DFT results

Experimentally, Fe (Im-3m) has a volume of 11.84 Å³/atom (diffraction). Calculations on omega-Fe in P6/mmm with DFT (r2SCAN) yield an average volume per atom of 12.3 Å³ per atom.
With DFT (r2SCAN), we obtain for Ga2Co in P4/mmm, No. 123 (+2% biaxial strain in the (110) plane) an average volume per atom of 14.9 Å³ per atom.
Calculations on SnGeSeTe in P21/m with r²SCAN+rVV10 yield an average volume per atom of 28.2 Å³ per atom.
With rVV10, we obtain for ReW2S5Te in Cm, No. 8 an average volume per atom of 20.0 Å³ per atom.